First-principles data

1. O4 P1 Sc1 (P21/c, monoclinic): DFT-PBEsol bulk modulus K 215 GPa
2. Ge1 O4 Zr1 (I41/amd, tetragonal): DFT-PBEsol m_e* 0.57 m₀
3. TiCu2Al3 (Pm): PET-MAD-S 1.6 (machine-learned potential) (remark: without LO-TO splitting) highest Γ-point phonon frequency 408 cm-1
4. Si1 W2 (P-3m1, trigonal), fixed W2Al cell: hybrid DFT (HSE06) D(E) averaged from about 0.2 eV below to about 0.2 eV above E_F 0.525 states/eV per atom, average Fermi velocity 7.162 10⁵ m/s
5. Ga2 Y1 Zn2 (I4/mmm, tetragonal), under an applied pressure of 3 GPa: DFT-PBEsol frequency of the lowest Γ-point optical mode (negative values denote imaginary frequencies) 81.59 cm-1
6. Na2CuGaF6 (C2/m): PBEsol+D3(BJ) mean atomic volume 14 Å3/atom
7. Ba1 Ga1 Pd1 (P4/nmm, tetragonal): MACE-MPA-0 (machine-learned potential) bulk modulus K 18 GPa
8. TeO3 (R-3c), -1.6% biaxial strain in the (10-10) plane: HSE03 calculated E_g 2.9 eV; vs observed: unstrained TeO3 (VF3-type rhombohedral (phase I, beta-TeO3), R-3c): band gap 3.25 eV (powder)